First-principles data

At the SevenNet-l3i5 (machine-learned potential) level, NaSbO₂ in R3̄m shows a K_0 of 71 GPa. According to PBE+D3(BJ), HfZr3S2Se6 in Pm has a K_0 of 37 GPa. According to MACE-MPA-0 (machine-learned potential), Zr₂Hf₃N₅ in R3̄m has a K_0 of 264 GPa. According to MACE-MPA-0 (machine-learned potential), In₄Cu in Ccce has a K_0 of 42 GPa. At the GFN1-xTB (tight binding) level, fcc Ir in Fm3̄m shows a K_0 of 213 GPa. In the lab, it shows a bulk modulus of 383 GPa (fcc, powder, 300 K, diamond-anvil cell x-ray diffraction). According to PET-OMat-S (machine-learned potential), AgNaCl₂ in P3m1 has a K_0 of 32 GPa. At the MACE-MPA-0 (machine-learned potential) level, Zr₂ZnMgO₆ in R3 shows a K_0 of 139 GPa. At the r²SCAN level, GaBAs₂ in P4̄m2 (in the GaBP₂ lattice) shows a K_0 of 171 GPa. According to GGA-PBEsol, LuTaO4 in P21 has a K_0 of 180 GPa. At the GGA-PBE level, HgBe2SeTe2 in I-4m2 shows a K_0 of 52 GPa. At the MACE-MPA-0 (machine-learned potential) level, NbAlN₂ in R3̄m shows a K_0 of 264 GPa. According to SevenNet-0 (machine-learned potential), IrNaSi₃ in I4mm (remark: doubtful: it relaxed to a cell whose proportions differ from the given one's by over 8%) has a K_0 of 99 GPa.